We ran PBEsol on PtPdTe<sub>2</sub>Se<sub>2</sub> (space group No. 6) (+1.2% [010] uniaxial strain) and found that its volume is 21.7 Å³/atom. We ran AM05 on 27R-SiC and found that its volume is 10.3 Å³/atom. Experiment gives it a volume of 10.34 Å³/atom (27-layer polytype, diffraction). When rhombohedral ordered Cs0.5Na0.5Cl (space group R-3m) is calculated with PBE, the volume is 32.4 Å³/atom. We ran LDA on MgI<sub>2</sub> (space group No. 137) and found that its volume is 37.7 Å³/atom. As measured, MgI2 (P-3m1) has a volume of 34.18 Å³/atom (150 K, diffraction). When YSc<sub>2</sub>InN<sub>4</sub> (space group No. 25) is calculated with PET-OMAD-S (machine-learned potential), the volume is 12.3 Å³/atom. We ran optB88-vdW on BaH<sub>2</sub> (space group No. 62) (-1.2% [100] uniaxial strain) and found that its volume is 18.3 Å³/atom. Measurements on unstrained BaH2 (Pnma) find a volume of 18.54 Å³/atom (diffraction). When CdAg (space group Pm-3m) is calculated with PBEsol (remark: doubtful), the volume is 18.2 Å³/atom. As measured, it has a volume of 18.46 Å³/atom (diffraction). We ran PET-OMat-S (machine-learned potential) on Cd<sub>3</sub>Y<sub>2</sub>Al<sub>3</sub> (space group No. 187) and found that its volume is 25.2 Å³/atom. We ran PET-MAD-S 1.6 (machine-learned potential) on NiSi2 (space group Fm-3m) (at 4 GPa) and found that its volume is 12.6 Å³/atom. When NiSi2 (Fm-3m) at ambient pressure is measured, the volume is 13.17 Å³/atom (diffraction). When FeGa<sub>3</sub> (space group No. 136) (ε<sub>biax</sub> = -1.2% in the (001) plane) is calculated with PBEsol, the volume is 15.4 Å³/atom. Experimentally, unstrained FeGa3 (P42/mnm) has a volume of 16.07 Å³/atom (diffraction). We ran rev-vdW-DF2 on Cu2PBr (space group P-6m2) and found that its volume is 20.7 Å³/atom. When In2Ga2AlAs5 (space group Cm) (+1% uniaxial strain along [001]) is calculated with MACE-MPA-0 (machine-learned potential), the volume is 26.0 Å³/atom.